When BaPdAlSi2 (barium palladium aluminum silicide) [No. 119] is calculated with r²SCAN, the 300 K lattice-scattering resistivity in the basal plane is 29.73 uOhm cm, the ρ_ph(300 K) along c is 57.39 uOhm cm, the electron-phonon interaction constant lambda is 0.507 and the electronic MFP λ_e (T = 300 K) is 6.428 nm.

When SrAl2Te4 [Cccm] is calculated with PBEsol (remark: without LO-TO splitting), the highest Γ-point phonon frequency is 353 1/cm.

We ran r²SCAN on magnesium hexafluorosilicate [No. 148] and found that its crystal density is 3.083 g cm⁻³, its mean distance to the closest neighbouring atom is 1.726 angstrom, its a-axis length is 4.941 angstrom, its length of lattice vector c is 12.72 angstrom and its mean Mg-site bond distance (CN = 6) is 1.979 angstrom.

When intermetallic Sc2Pt2Zn [No. 12] is calculated with r²SCAN, the density of states within about 0.4 eV of the Fermi energy is 0.589 states/eV per atom and the highest phonon frequency at q = 0 for the cell used in the calculation is 269.3 1/cm.

When intermetallic HfPd5 [No. 65] is calculated with optB88-vdW, the density of states within about 0.2 eV of the Fermi energy is 0.365 states/eV per atom.

We ran HSE06+BSE on Na2PbCdCl6 [R3] and found that its binding energy of the lowest Q = 0 exciton is 0.916 eV, its energy of the lowest optically active exciton is 3.881 eV and its index of refraction at 589 nm (excitons included) is 2.052.

When tin monophosphide [No. 12] is calculated with rev-vdW-DF2 (remark: doubtful: it includes the strain energy of another functional's geometry), the enthalpy of formation is 0.03 eV/atom.

When HgNa2S4Si [No. 121] (uniaxial [110] strain of -1.5%) is calculated with r²SCAN, the elastic strain energy is 1.070 meV/atom and the axial stress under uniaxial loading (tensile positive) is -0.952 GPa.

When Ca2Sc2O5 (calcium scandium oxide) [No. 12] is calculated with r²SCAN+D3(BJ) (remark: doubtful), the directionally averaged hole effective mass (harmonic mean) is 1.447 m_0.

We ran OFR2 on intermetallic BaCdPt2Ga [No. 119] and found that its density of states within about 0.2 eV of the Fermi energy is 0.477 states/eV per atom.

We ran r²SCAN+rVV10 on H3I3Se3Ti2Zr [No. 8] and found that its directionally averaged hole effective mass (harmonic mean) is 0.970 m_0.

When Sb2Se2Te [R-3m] (-2% uniaxial strain along [11-20]) is calculated with r²SCAN, the calculated E_gap is 0.48 eV.

We ran MVS on Ag3C3N3S2Te [No. 8] (remark: doubtful) and found that its m_e* is 0.55 m_0.

When BrGaS [No. 31] is calculated with rVV10, the volume per atom is 25.8 A^3/atom.

When GeLi2O4Rb2 [No. 12] is calculated with DD-RSH-CAM, the calculated E_g^dir is 6.514 eV.

When intermetallic CuIr3 [No. 65] (uniaxial [100] strain of +1.2%) is calculated with HSE06, the calculated E_gap is 0.00 eV.

When CsK2P2RbZn [No. 160] is calculated with PBEsol, the enthalpy of formation is -0.37 eV/atom.

We ran rMS-RPBEl on Y3GeTe2 [P-3m1] and found that its density of states within about 0.2 eV of the Fermi energy is 0.333 states/eV per atom.

When CaZrN2 [R-3m] (+1% biaxial strain in the (0001) plane, other dimensions held) is calculated with HSEsol, the calculated E_gap is 1.38 eV.

In the lab, AgCl2Cs (Cmcm) shows a volume of 29.84 Å³/atom (diffraction). When tetragonal AgCl2Cs is calculated with PBEsol, the volume per atom is 30.0 A^3/atom.

We ran LAK on Ti3NbSi8 (titanium niobium silicide) [No. 8] (remark: doubtful: it includes the strain energy of another functional's geometry) and found that its mixing energy relative to NbSi2 and TiSi2 in the Cmcm structure is -0.053 meV/atom.

When ordered PbS0.25Te0.75 [No. 12] (uniaxial [010] strain of -1.5%) is calculated with LDA, the calculated E_gap is 0.49 eV.

We ran PBEsol on AgCNS [No. 160] and found that its frequency of the lowest Γ-point optical mode (negative values denote imaginary frequencies) is 67.16 1/cm, its average high-frequency dielectric constant is 3.804, its n_avg (long-wavelength limit, mean over directions) is 1.950 and its linear birefringence (e-ray index minus o-ray index) is 0.306.

In experiments on unstrained IrO2 (P42/mnm), the volume is 10.68 Å³/atom (diffraction). When rutile-type iridium oxide (uniaxial [001] strain of -3%) is calculated with optB88-vdW, the volume per atom is 10.9 A^3/atom.

We ran r²SCAN on CGe3Si6Sn2 [No. 5] (under biaxial strain of -1.6% in the (001) plane) and found that its a-axis length is 11.95 angstrom, its b is 5.409 angstrom, its length of lattice vector c is 7.836 angstrom, its crystal density is 4.358 g cm⁻³, its mean distance to the closest neighbouring atom is 2.212 angstrom and its shortest Ge–neighbor distance in the first coordination shell is 2.335 angstrom.

We ran PBEsol on intermetallic TiNbMo2 [No. 6] (remark: without LO-TO splitting) and found that its highest Γ-point phonon frequency is 254 1/cm.

When LaRuC2 (lanthanum ruthenium carbide) [No. 63] is calculated with rMS-RPBEl, the density of states within about 0.2 eV of the Fermi energy is 0.567 states/eV per atom.

Experimentally, unstrained ZnSnAs2 (I-42d) has a band gap of 0.73 eV. When chalcopyrite zinc tin arsenide (uniaxial [001] strain of -2.4%) is calculated with HSE06, the calculated E_gap is 0.60 eV.

We ran r²SCAN+SOC on half-Heusler HfRuSb and found that its density of states within about 0.4 eV of the Fermi energy is 0.998 states/eV per atom.

When intermetallic MgTaCu2 [No. 47] is calculated with r²SCAN, the enthalpy of formation is 0.05 eV/atom.

When RbAlTe2 [I4/mcm] is calculated with B3PW91, the calculated E_g^dir is 3.157 eV.

We ran r²SCAN on LaFe2Ge2 [I4/mmm] (+0.8% uniaxial strain along [100]) and found that its frequency of the lowest Γ-point optical mode (negative values denote imaginary frequencies) is 107.6 1/cm.